At the DFT-PBE level, Si2CGe (R3m) (-3% uniaxial strain along [0001]) shows a theoretical energy gap of 0.00 eV.
At the PET-OMAD-S (machine-learned potential) level, cubic Laves phase LaIr2 (remark: without LO-TO splitting) shows a highest optical phonon frequency at Γ of 183 cm-1.
According to PBE+U, SrFe3V4O12 (C2/m, No. 12) has a largest on-site spin moment of 3.720 μ_B.
At the DFT-PBE level, La2ScAlO6 (P-6m2, No. 187) shows an electron effective mass of 1.04 m_e.
At the DFT-HSE06 level, MgSnN2 (P3m1) (at 10 GPa) shows a theoretical lowest direct bandgap of 1.057 eV. In experiments on MgSnN2 (alloy, Fm-3m) at ambient pressure, the band gap is 2.3 eV.
According to LDA (VWN), Ni2MnGa (Fm-3m) has a magnetic moment of 1.01 Bohr magnetons per atom. When it is measured, the saturation moment per atom is 1.04 μB (L21, spontaneous magnetisation at 4.2 or 5 K).
At the GLLB-SC level, lithium metaarsenate (R-3c, No. 167) (+0.5% isotropic strain within the (0001) plane) shows an electron effective mass of 0.55 m_e.
At the PET-OMAD-S (machine-learned potential) level, auricupride (AuCu3) shows an incompressibility of 151 GPa. In experiments on it, the bulk modulus is 152 GPa.
According to DFT-r2SCAN, α-Zr (P63/mmc) has a crystallographic density Dx of 6.441 g cm⁻³, a mean nearest-neighbour distance of 3.187 Å, a unit cell dimension a of 3.246 Å, a c-axis lattice parameter of 5.156 Å and a minimum distance from Zr to any other atom of 3.187 Å. Experimentally, Zr (P63/mmc) has a density of 6.51 g/cm³ (hcp, 293 K) and a = 3.232, c = 5.148 Å (α).
At the PBE+D3(BJ) level, gold(I) bromide (P42/ncm, No. 138) (+2% strain applied along the [100] axis) shows an energy difference ΔE with respect to the unstrained lattice of 0.412 meV/atom and an axial stress under uniaxial loading (tensile positive) of 0.252 GPa.
According to SCAN, yttrium phosphate (I41/amd, No. 141) (keeping the YAsO4 lattice) has a theoretical energy gap of 5.94 eV. As measured, unstrained YPO4 (I41/amd) has an optical gap of 8.55 eV (powder, 7 K, exciton peak in VUV luminescence excitation spectrum).
According to DFT-PBEsol, ZnCdGaAl3O8 (R3m) (+1.5% biaxial strain in the (0001) plane, other dimensions held) has a hole conductivity effective mass (directional harmonic mean) of 1.600 m_e, an energy difference ΔE with respect to the unstrained lattice of 6.023 meV/atom and an avg. in-plane stress (+ = tension) of 6.113 GPa.
At the PET-MAD-S 1.6 (machine-learned potential) level, Zn6S3Se2Te (P3m1, No. 156) shows a c44 of 25.52 GPa.
According to PET-OMAD-S (machine-learned potential), CdHgZn2Se4 (P3m1, No. 156) (+1% isotropic strain within the (0001) plane) has an energy difference ΔE with respect to the unstrained lattice of 1.493 meV/atom and an avg. in-plane stress (+ = tension) of 0.913 GPa.
At the DFT-PBEsol level, cesium hexafluoronickelate(IV) (Fm-3m, No. 225) shows a hole conductivity effective mass (directional harmonic mean) of 3.863 m_e.
At the PW91 level, scandium niobate (P-4m2, No. 115) shows a hole conductivity effective mass (directional harmonic mean) of 1.278 m_e.
According to EAM (force field), Ag2Cu3Al3 (C2/m, No. 12) has a lowest q = 0 optical phonon frequency ν_opt (minus sign if imaginary) of -44.58 cm-1.
According to BLYP, HfSiO4 (I41md) (remark: doubtful: it includes the strain energy of another functional's geometry) has a formation enthalpy of -2.91 eV per atom. Experimentally, HfSiO4 (I41/amd) has a formation enthalpy of -2050 kJ/mol (powder, 298 K, drop solution calorimetry).
At the WC level, FeTaS4 (P-6m2, No. 187) (+3% isotropic strain within the (0001) plane) shows a magnetic moment of 0.26 Bohr magnetons per atom.
At the DFT-PBE level, AlCu (R-3m, No. 166) shows a density of states N(E) averaged over approximately EF ± 0.2 eV of 0.318 states/eV per atom.
According to DFT-PBEsol, ScNb3 (P2/m) (remark: doubtful) has an average band velocity magnitude at EF of 3.098 10⁵ m/s.
At the PET-OMat-S (machine-learned potential) level, Ca2Fe2OS2F2 (I4/mmm, No. 139) shows an incompressibility of 72 GPa.
According to DFT (LDA), CdSnS3 (R-3, No. 148) has a volume per atom of 21.4 Å3/atom.
According to SevenNet-0 (machine-learned potential), HfSiC2 (Cm) has an incompressibility of 182 GPa.